Formula; Symmetry; Case; experiment; Functional; Remark; Result
ordered W0.5Mo0.5Si2 (1 0 0) surface; C2/m; 7.8 Å thick; -; PBE; -; density of states within about 0.2 eV of the Fermi level 0.485 states/eV per atom
ordered Hf0.5Ti0.5O2; I41md; -; -; CHGNet 0.3.0 (machine-learned potential); doubtful: the cell and its end members may not have kept one structure; energy of mixing from TiO2 and HfO2 in the P42/mnm structure 13.46 meV/atom
Sn2Cu3Ag3; Pmm2; neutral Sn vacancy defect (Vac_{Sn}) (site 1 of 2), -0.75% biaxial strain in the (100) plane of the ordered structure, 32-atom supercell; -; PBE; -; density of states within about 0.4 eV of the Fermi level 0.275 states/eV per atom
MoSeTe; R3m; sheet, 2 layers; -; PBE+D3(BJ); -; cleavage energy 0.65 J/m2
Au2GaInS6; P1; -; -; PET-MAD-S 1.6 (machine-learned potential); -; bulk modulus 27 GPa
VB2; -; (11-20) film, about 8 Å thick, with Mo for the outermost V; -; PBE; -; calculated band gap 0.00 eV
CuAl4; -; (001) film, about 12 Å thick ({311} on the underlying cubic axes), with Sn for the outermost Al; -; PBE; -; "mean distance to the nearest neighbour 2.701 Å; height between the outermost atoms 11.18 Å; distance from a replaced site to the nearest atom of the rest of the film 2.886 Å"
RuTe2; Pa-3; neutral O interstitial (O_{i}), Te-rich case, periodic cell with 24 atoms; -; rSCAN; doubtful: it includes the strain energy of another functional's geometry; formation energy 0.63 eV
ZrHfScY3O10; Cm; -; -; SevenNet-0 (machine-learned potential); -; bulk modulus 143 GPa
ordered SnS1.5Se0.5; P21/m; atomically thin sheet, N = 2 layers; -; HSE06@PBE; -; calculated band gap 1.76 eV
PbGeSSe (1 0 0) surface; Pmn21; 10.2 Å thick; -; revTPSS; -; ionization potential 4.40 eV
Sn3Si2CGe4; Imm2; (100) surface, 8.0 Å film; -; PBEsol; -; surface energy 0.90 J/m2
Pt3IrGe2Si2; Pm; As atom occupying a Ge lattice site (As_{Ge}) (next to 2 Ge, 1 Ir and 5 Pt), 12.5% As doping; -; PBE; -; "lattice constant a 5.631 Å; lattice constant b 3.665 Å; lattice constant c 6.152 Å; mean distance from the doped site to its 8 nearest neighbours 2.715 Å; change in volume per atom 0.423 %"
ordered CoGe0.5Si0.5; P21; -; -; PBE; -; calculated band gap 0.00 eV
MgLa3 (1 1 1) surface; Pm-3m; 14.5 Å thick; -; PBEsol; -; surface energy 0.85 J/m2
BiBr3; C2/m; -; volume = 36.37 Å³/atom (diffraction); PET-MAD-S 1.6+D3(BJ) (machine-learned potential); -; volume 35.2 Å³/atom
ordered W0.25Mo0.75Te2; Pm; Sb atom occupying a Te lattice site (Sb_{Te}) (site 1 of 8), 1 out of 16; -; r²SCAN+D3(BJ); -; "lattice constant a 6.339 Å; lattice constant b 3.503 Å; lattice constant c 13.66 Å; mean distance from the doped site to its 3 nearest neighbours 2.742 Å; change in volume per atom -2.438 %"
Al3Rh (1 1 0) surface; P4/mmm; 8.0 Å thick; -; WC; -; surface energy 1.72 J/m2
Mo; Im-3m; (110) surface, 6.6 Å film; Mo (bcc, Im-3m): mean surface energy = 2.2 J/m²; spline MEAM (force field); -; surface energy 2.63 J/m2
ordered Mg0.5Zn0.5O; P-6m2; Cl atom occupying an O lattice site (Cl_{O}) (next to 3 Mg and 2 Zn), 1 out of 16; -; PBEsol; -; "lattice constant a 3.536 Å; lattice constant c 4.361 Å; mean distance from the doped site to its 5 nearest neighbours 2.341 Å; change in volume per atom 5.484 %"
ordered AlP0.4As0.6; Cm; Sn atom occupying an As lattice site (Sn_{As}) (site 3 of 3), 1 out of 9; -; PW91; -; "calculated widest gap near the Fermi level 0.604 eV; calculated gap between filled and empty levels 0.000 eV"
PdSe; P-3m1; neutral Pd-on-Se antisite, 36-atom cell, Pd-rich; -; PBEsol; -; formation energy 0.65 eV
ordered Sn0.375Si0.125Ge0.5; P3m1; Sb atom occupying a Ge lattice site (Sb_{Ge}) (site 4 of 4), 6.25% Sb doping; -; r2SCAN; -; density of states within about 0.4 eV of the Fermi level 0.122 states/eV per atom
RhLi4H4; I4/m; F atom occupying a H lattice site (F_{H}), 1 out of 16; -; PBEsol; -; substitution energy -3.66 eV